| Compound | Space group | Case | experiment | Theory | Calculated E_g (direct) [eV] |
|---|---|---|---|---|---|
| Y₂GeSiO₇ | Cm, no. 8 | uniaxial strain ε = +3% along [001] | - | HSE06@PBE | 6.313 |
| Ga₂AlP₃ | I4̄m2, no. 119 | - | - | GW (G0W0 from PBEsol) | 2.449 |
| CdTeMoO6 | P-421m | +1.2% biaxial strain in the (001) plane | unstrained CdTeMoO6 (tetragonal, P-421m): band gap = 3.59 eV | PBE+D3(BJ) | 3.227 |
| quartz (SiO₂) | P3₁21, no. 152 | - | SiO2 (P42/mnm): optical gap = 8.75 eV (single crystal, 290 K, optical absorption threshold) | GW (G0W0 from PBE) | 9.067 |
| ScAlN2 | P-6m2 | on the lattice of GaAlN2 | - | GW (G0W0 from PBEsol) | 3.628 |
| ordered Ge₁.₅Si₁.₅N₄ | Cc, no. 9 | biaxially strained by +3% in the (010) plane | - | rev-vdW-DF2 | 2.861 |
| β-InSe | - | - | band gap = 1.34 eV (single crystal, 17 K, optical absorption edge) | hybrid DFT (HSE06) | 1.122 |
| Na₂TiO₃ | C2/c, no. 15 | - | - | r²SCAN0 | 6.181 |
| B3 AlP | - | biaxially strained by +0.8% in the (111) plane | unstrained AlP (F-43m): smallest direct gap = 3.56 eV (300 K) | GLLB-SC | 4.420 |
| PbHgS₂ | R3m, no. 160 | - | - | GW (G0W0 from PBE) | 1.215 |
| WSTe | Cm | - | - | hybrid DFT (HSE06) | 1.876 |
| Sc₃InAl₂N₆ | Cm, no. 8 | biaxially strained by +1.5% in the (001) plane | - | DFT (PBE) | 1.218 |